Computed values

| Crystal | Space group | System | Method | Remark | Result | experiment |
|---|---|---|---|---|---|---|
| Y2WMoSi2C | Cm | +2% uniaxial strain along [001], other dimensions held | hybrid DFT (HSE06) | - | theoretical energy gap 0.00 eV | - |
| β-WB | - | -0.8% uniaxial strain along [010] | DFT (r2SCAN) | - | lattice parameter a 3.170 angstrom; lattice parameter b 8.382 angstrom; c 3.106 angstrom; mass density 15.66 g/cc; average nearest-neighbor distance 2.097 angstrom; shortest W nearest-neighbour distance 2.325 angstrom | WB (Cmcm): a = 3.135, b = 8.454, c = 3.066 Å (on the paper's own axes); unstrained WB (β, Cmcm): density 16 g/cm³ |
| V₂Se₃ | P3̄1c, #163 | - | DFT (PBEsol) | doubtful: it relaxed to a cell whose proportions differ from the given one's by over 8% | net magnetization 0.20 μB per atom | - |
| C₁₆H₁₀O₄S₁₀ | P1̄, #2 | at 1 GPa | r²SCAN+D3(BJ) | without LO-TO splitting | highest Γ-point phonon frequency 3196 cm^-1 | - |